Calculated properties

Formula & Space group & Case & Method & Remark & Result & observed \\
\hline
cubic calcium tin oxide & - & - & mBJ & - & computed VBM–CBM gap 3.4 eV & CaSnO3 (Pnma): optical gap = 4.44 eV (at an unstated temperature) \\
spinel GeSi2N4 & - & - & GGA-PBEsol & - & computed E_g (direct) 3.198 eV & - \\
Rb2HfBr4I2 & C2/m, #12 & uniaxial strain ∥ [010]: +2.4% & r2SCAN meta-GGA & - & energy relative to the unstrained structure 0.982 meV/atom; uniaxial stress (tension positive) 0.321 GPa & - \\
Al2WO6 & P-31m, #162 & pressurized to 10 GPa & r2SCAN meta-GGA & - & lattice parameter a 4.701 Å; c lattice constant 4.224 Å; mass per unit volume 6.856 g/cm³; average nearest-neighbor distance 1.874 Å; shortest W–neighbor distance in the first coordination shell 1.910 Å; distance from W to its farthest first-shell neighbor 1.910 Å & - \\
Ta3Mo2WB6 & C2, #5 & - & r2SCAN meta-GGA & - & lowest zone-centre optic mode frequency (negative when imaginary) 151.8 cm^-1 & - \\
wurtzite ZnO & P63mc & +1.5% shear strain between [1-100] and [11-20] & PET-OMat-S (machine-learned potential) & - & lowest zone-centre optic mode frequency (negative when imaginary) 95.97 cm^-1 & - \\
Ti2RhCuAl2 & P-6m2, #187 & - & r2SCAN+SOC & - & average volume per atom 15 Å³ per atom & - \\
Sr2GaBiO6 & C2/m & on the lattice of Sr2AuBiO6 & r2SCAN meta-GGA & - & computed VBM–CBM gap 0.9 eV & - \\
Ca2CdAsSb & Cmc2_1, #36 & - & r2SCAN meta-GGA & - & mass per unit volume 4.622 g/cm³; average nearest-neighbor distance 2.847 Å; lattice parameter a 4.436 Å; unit-cell edge length b 16.57 Å; c lattice constant 7.610 Å; mean bond length between the Cd site and its 4 nearest neighbours 2.815 Å & - \\
Ag2CuAl & P2/m, #10 & - & HISS & - & average volume per atom 16 Å³ per atom & - \\
In3Al2P3As2 & R3m, #160 & - & PBE0 & - & computed VBM–CBM gap 2.1 eV & - \\
Cs2KNaOI2 & Immm, #71 & under biaxial strain of -1.2% in the (001) plane & r2SCAN meta-GGA & - & lowest zone-centre optic mode frequency (negative when imaginary) 24.48 cm^-1; mean high-frequency relative permittivity 3.009; isotropically averaged refractive index n(λ → ∞) 1.735 & - \\
MoNi2Al & P4/mmm, #123 & - & BLYP & - & DOS near E_F (about ±0.2 eV) 0.899 states/eV per atom & - \\
Cu4HgO5 & I4/m, #87 & - & OFR2 & - & DOS near E_F (about ±0.2 eV) 0.652 states/eV per atom & - \\
LiY2Ag & P4/mmm, #123 & - & GGA-PBEsol & - & elastic constant C13 31.78 GPa; elastic constant C33 65.83 GPa; elastic constant C44 32.03 GPa; Voigt-Reuss-Hill Poisson ratio ν_VRH 0.267; longitudinal wave speed c_L in a polycrystal 3.983 km/s; shear sound speed (polycrystalline) 2.246 km/s & - \\
stannite Ag2CdSnS4 & - & - & TM & - & average volume per atom 24 Å³ per atom & - \\
MgTiAuZn & F-43m, #216 & - & DFT-LDA & - & formation energy -0.4 eV per atom & - \\
GaAl2As3 & I-4m2, #119 & uniaxial strain ∥ [001]: +1% & GFN1-xTB (tight binding) & - & average volume per atom 23 Å³ per atom & - \\
Be2Sn2P3Sb & C2 & - & HISS+SOC & - & computed E_g (direct) 1.351 eV & - \\
Zn4TeSeCl4 & C2/m, #12 & - & MVS & - & DOS near E_F (about ±0.4 eV) 0.052 states/eV per atom & - \\
Na7SbO6 & R3, #146 & - & DFT-LDA & doubtful: it includes the strain energy of another functional's geometry & formation energy -1.7 eV per atom & - \\
NiPtF6 & R-3, #148 & - & PBEsol+U & - & net spin moment 0.2 Bohr magnetons per atom & saturation moment per atom = 0.136 μB (LiSbF6 type, 4.2 K, magnetization vs 1/H) \\
Mg3CdO4 & P-43m, #215 & in the unit cell of Mg3ZnO4 & HSE06 hybrid DFT & - & computed VBM–CBM gap 3.7 eV & - \\
MgZrRh & P4/nmm, #129 & - & r2SCAN meta-GGA & - & DOS near E_F (about ±0.2 eV) 0.509 states/eV per atom; Drude plasma energy ħω_p averaged over directions 3.602 eV; intraband plasma energy for polarisation parallel to the basal plane 3.924 eV; Drude plasma energy ħω_p along the c axis 2.853 eV; direction-averaged resistivity scaling figure of merit (ρ_0λ) 17.18 10⁻¹⁶ Ω m²; basal-plane ρλ 14.82 10⁻¹⁶ Ω m² & - \\